Within r2SCAN+D3(BJ), ZrF4 in Ccce is found to have a volume of 12.2 Å³ per atom. Experiment gives ZrF4 (P42/m) a volume of 12.04 Å³/atom (293 K, diffraction).